Task: estimate the DFT (PBEsol) result for a rhombohedral Mo₂N(10-11) slab [R-3m] (9.8 Å thick film).
Answer: mean NN distance 2.087 Å, height difference between the highest and lowest nuclei in the film 8.073 Å and min. internuclear distance 2.035 Å

Task: estimate the r2SCAN meta-GGA result for Co substituting for Fe in CrFeO3 [R-3] (1 in 8).
Answer: substitution energy E_sub 1.34 eV

Q: What does r2SCAN meta-GGA give for a sheet of Janus SnSSe [P3m1] (1 layer) (remark: doubtful)?
A: The ionization energy is 6.58 eV.

Task: estimate the DFT (PBE) result for the neutral V_Li defect in rhombohedral Li₂TaSbO₆ [R-3] (cell size N_atoms = 40).
Answer: net spin magnetization integrated over the cell 0.999 μB and maximum local spin moment 0.108 μB

Q: What does DFT (PBEsol) give for monoclinic TiSi₂ [C2/c]?
A: The a is 3.517 Å, the unit-cell parameter b is 13.35 Å and the cell length c is 3.556 Å.

Q: What does DFT (PBEsol) give for the neutral Cd_Sc defect in rhombohedral ScCdAlO₄ [R3m] (28-atom host supercell, chemical potentials taken from the elemental phases)?
A: The defect formation enthalpy ΔHf is 8.09 eV.

Q: What does r2SCAN+D3(BJ) give for rhombohedral InTe [R3m] (remark: doubtful: it includes the strain energy of another functional's geometry)?
A: The ΔHf is -0.44 eV atom⁻¹.
Experiment gives InTe (I4/mcm) a formation enthalpy of -71.2 kJ/mol (298.15 K, direct synthesis in a calorimetric bomb).

Q: What does DFT (PBEsol) give for the (11-20) surface of CuPt-ordered In2PAs [R3m] (8.5 Å film)?
A: The CBM depth below vacuum is 4.01 eV.

Q: What does DFT (PBE) give for vacancy-ordered double perovskite Cs₂WCl₆?
A: The a is 10.55 Å, the theoretical density is 3.751 g/cc, the mean NN distance is 2.690 Å and the min. internuclear distance is 2.391 Å.
In the lab, it shows a = 10.27 Å (K2PtCl6 type, X-ray powder diffraction).

Task: estimate the r2SCAN+D4 result for tetragonal La₃In₄I [I4/mcm].
Answer: DOS near EF (about ±0.4 eV) 0.409 states/eV per atom

Task: estimate the DFT (PBEsol) result for MnCo [P-6m2].
Answer: a 2.435 Å, cell length c 3.896 Å, theoretical density 9.448 g/cc, mean NN distance 2.403 Å and min. internuclear distance 2.403 Å

Task: estimate the r2SCAN meta-GGA result for the (100) surface of GaAl4P5 [I-4m2] (5.8 Å film).
Answer: ionization energy 5.78 eV

Q: What does DFT (PBEsol) give for the Al_Zn defect (site 2 of 2) in tetragonal MgZn₄O₅ [I-4m2] (Al doping level: 25%)?
A: The computed largest spacing between adjacent energy levels near the Fermi level is 0.465 eV and the computed highest occupied to lowest unoccupied eigenvalue gap is 0.000 eV.
As measured, Zn0.8Mg0.2O (alloy, wurtzite, P63mc) has an optical gap of 3.75 eV (film, 300 K, nominal composition, Mg fraction 0.1725 by EDX, Tauc plot of absorption).

Task: estimate the DFT (PBEsol) result for a monoclinic CaMgC₂N₄(010) slab [C2/m] (5.2 Å thick film).
Answer: computed energy band gap 2.74 eV

Q: What does PET-OMAD-S (machine-learned potential) give for a sheet of BiSb3Se2Te2S2?
A: The mixing energy relative to isostructural BiSb₃Se₂Te₄ and BiSb₃Se₂S₄ sheets is -2.250 meV atom⁻¹.

Task: estimate the DFT-LDA result for Cl substituting for Se in a sheet of WMoS2Se2 (under +2.25% of biaxial strain in its plane, 25% Cl).
Answer: computed largest spacing between adjacent energy levels near the Fermi level 0.977 eV and computed highest occupied to lowest unoccupied eigenvalue gap 0.000 eV

Q: What does DFT (PBE) give for Fe2PtPd [P4/mmm]?
A: The DOS near EF (about ±0.2 eV) is 0.663 states/eV per atom, the Fermi velocity averaged over the Fermi surface is 4.579 10⁵ m/s, the spin polarization near EF is -50.55 %, the arithmetic mean of the Voigt and Reuss shear moduli is 85.48 GPa, the VRH Young's modulus is 222.1 GPa and the C11 is 344.1 GPa.

Task: estimate the DFT (PBE) result for tetragonal SrCaPBr [P4/mmm] (remark: doubtful: the gap is so narrow that the bands may be crossed or inverted).
Answer: computed direct band gap 0.057 eV

Q: What does DFT-LDA give for an orthorhombic Zr₂Ti₂VN₅(010) slab [Imm2] (6.5 Å thick film)?
A: The electron work function is 3.22 eV.

Task: estimate the MACE-MPA-0 (machine-learned potential) result for the S_Cl defect in a sheet of Ge₄P₂BrCl (1 out of 4).
Answer: substitution energy E_sub 0.68 eV

Task: estimate the GFN1-xTB (tight binding) result for the B_C defect (site 2 of 2) in monoclinic Si₃CGe₂ [Cm] (B doping level: 25%).
Answer: DOS near EF (about ±0.4 eV) 0.159 states/eV per atom

Q: What does DFT (PBEsol) give for the neutral Nᵢ defect in hexagonal TaWCo₆ [P-6m2] (cell size N_atoms = 24)?
A: The max. displacement of host atoms is 0.205 Å.

Task: estimate the PBE+D3(BJ) result for a 2D form of monoclinic Hf₂ZrSe₃Te₃ [Cm] (number of layers: 1).
Answer: cleavage energy Ecl 0.44 J/m²

Q: What does DFT (PBE) give for the neutral V_Zr defect (8-fold site) in hexagonal Zr₅Bi₃As [P6₃/mcm] (36-atom host supercell, chemical potentials taken from the elemental phases)?
A: The defect formation enthalpy ΔHf is 0.66 eV.

Task: estimate the DFT (PBE) result for the S_C defect (site 2 of 2) in monoclinic Ta₂NbC₃ [C2/m] (1 out of 15).
Answer: DOS near EF (about ±0.4 eV) 0.346 states/eV per atom

Task: estimate the PBE+D3(BJ) result for a 2D form of monoclinic HfSn₂Se₆ [C2/m] (2L).
Answer: cleavage energy Ecl 0.38 J/m²

Q: What does DFT (PBE) give for Nb [Im-3m]?
A: The a is 3.305 Å, the theoretical density is 8.550 g/cc, the mean NN distance is 2.862 Å and the average distance d_avg from Nb to the 8 nearest atoms is 2.862 Å.
Experiment gives it a = 3.3 Å (293 K, X-ray diffraction) and a density of 8.57 g/cm³ (at STP).

Task: estimate the SevenNet-0 (machine-learned potential) result for MnFeIn4O8 [F-43m] (remark: not the ground state).
Answer: bulk modulus B 128 GPa

Task: estimate the DFT (PBE) result for a monoclinic Ga₃AlAs₄(010) slab [Cm] (8.2 Å thick film).
Answer: ionization energy 5.08 eV

Q: What does PET-MAD-S 1.6 (machine-learned potential) give for monoclinic RbKCu₆S₄ [Cm]?
A: The V/N is 18.3 Å^3/atom.

Task: estimate the DFT (PBE) result for a trigonal TiMoN₂(10-10) slab [P-3m1] (9.7 Å thick film).
Answer: electron work function 3.85 eV

Task: estimate the DFT (PBEsol) result for orthorhombic CdZnSnO₄ [Imma].
Answer: a 6.171 Å, unit-cell parameter b 6.414 Å, cell length c 9.070 Å, theoretical density 6.670 g/cc, mean NN distance 2.055 Å and average distance d_avg from Cd to the 6 nearest atoms 2.276 Å